First-principles data

HISS+SOC gives ScZr4TiPb4 (space group P4/m) an atomic volume of 23.0 A^3/atom.
PBEsol gives TiAlN₂ (titanium aluminum nitride) (space group #8) an atomic volume of 10.4 A^3/atom.
HSE06 gives Ga₄AlInN₆ (gallium aluminum indium nitride) (space group #146) (biaxial ε_∥ = +1%, (112̄0) plane) an atomic volume of 12.0 A^3/atom.
HSE06+D3 predicts that Bi₄P₂Se₃ (space group #164) has an atomic volume of 26.9 A^3/atom.
r2SCAN predicts that Ti4W5 (space group I4/mmm) (+3.6% uniaxial strain along [100]) has an atomic volume of 16.3 A^3/atom.
r2SCAN gives intermetallic Y₂Ag₂Al₃ (space group #12) an atomic volume of 20.5 A^3/atom.
MACE-MPA-0 (machine-learned potential) gives HfNbF₆ (hafnium niobium fluoride) (space group #139) an atomic volume of 19.2 A^3/atom.
r2SCAN gives intermetallic Ta₃W₂Mo₃ (space group #71) (uniaxial [010] strain of +1.6%) an atomic volume of 16.6 A^3/atom.
r2SCAN+D3(BJ) gives CS₂ (carbon disulfide) (space group #136) an atomic volume of 26.9 A^3/atom.
HSE06 gives intermetallic Sc₄Co₂NiZn (space group #166) (uniaxial [11̄00] strain of +3%) an atomic volume of 16.2 A^3/atom.
r2SCAN gives intermetallic TiCo₃Al₂ (space group #123) (remark: doubtful) an atomic volume of 12.0 A^3/atom.
HSE06 gives GaIn3AlN5 (space group R3m) (-2.25% uniaxial strain along [11-20]) an atomic volume of 13.5 A^3/atom.
SCAN predicts that AlAsInSb (space group #156) has an atomic volume of 28.7 A^3/atom.
PBEsol gives AlIn₃S₄ (aluminum indium sulfide) (space group #12) (Cm site ordering, fraction of unlike pairs = 0%) an atomic volume of 22.5 A^3/atom.
r2SCAN gives intermetallic Ru₇Al₃ (space group #12) an atomic volume of 13.6 A^3/atom.
PBEsol gives intermetallic Sc₄Co₂PdZn (space group #166) (AFM stacking of FM (101̄0) layers) an atomic volume of 16.1 A^3/atom.
PBEsol gives intermetallic Pd₅Ag₂Cu₂Sn₃ (space group #44) (uniaxial [001] strain of -1.2%) an atomic volume of 15.9 A^3/atom.
r2SCAN predicts that D019 trititanium aluminide (biaxial ε_∥ = -1%, (112̄0) plane) has an atomic volume of 16.4 A^3/atom. When unstrained Ti3Al (P63/mmc) is measured, the volume is 16.72 Å³/atom (300 K, diffraction).
PET-OMAD-S (machine-learned potential) predicts that In2AsPS6 (space group Pmmm) has an atomic volume of 23.3 A^3/atom.
HSE06+D3 predicts that C₁₀H₁₀F₆IN₂P (space group #12) has an atomic volume of 12.2 A^3/atom. Experimentally, it has a volume of 12.15 Å³/atom (100 K, diffraction).
optPBE-vdW gives AuHgS (gold mercury sulfide) (space group #63) an atomic volume of 26.5 A^3/atom.
HSE06 gives ScAgSe₂ (scandium silver selenide) (space group #12) an atomic volume of 23.9 A^3/atom.
HISS+SOC predicts that Mo₆C₅ (molybdenum carbide) (space group #12) has an atomic volume of 11.1 A^3/atom.
r2SCAN+D3(BJ) predicts that C₄H₄N₂O₃ (space group #2) (at a pressure of 1.5 GPa) has an atomic volume of 8.2 A^3/atom. Experiment gives C4H4N2O3 (P-1) at ambient pressure a volume of 9.08 Å³/atom (150 K, diffraction).
HSE06 predicts that Al₄AsPSb₂ (space group #38) (at a pressure of 1 GPa) has an atomic volume of 24.9 A^3/atom.
r2SCAN predicts that MgAuSb (magnesium gold antimonide) (space group #186) has an atomic volume of 22.7 A^3/atom.
PET-OMat-S (machine-learned potential) predicts that intermetallic Ru₂NiAl₂ (space group #107) (uniaxial [001] strain of +1.2%) has an atomic volume of 13.1 A^3/atom.
OFR2 gives C₅Si₂Ta₂Ti (space group #156) an atomic volume of 12.4 A^3/atom.
OFR2 gives PdSi₂ (palladium silicide) (space group #58) an atomic volume of 15.7 A^3/atom.
PBEsol gives Li12As2BiP (space group Imm2) (-1.2% uniaxial strain along [010]) an atomic volume of 16.6 A^3/atom.
MACE-MPA-0 (machine-learned potential) gives Al₄As₄B₃P₃ (space group #160) (uniaxial [0001] strain of +1.5%) an atomic volume of 18.5 A^3/atom.
r2SCAN gives TaCo2 (space group Fd-3m) (at 6 GPa) (remark: doubtful) an atomic volume of 12.5 A^3/atom. In experiments on TaCo2 (Fd-3m) at ambient pressure, the volume is 12.59 Å³/atom (diffraction).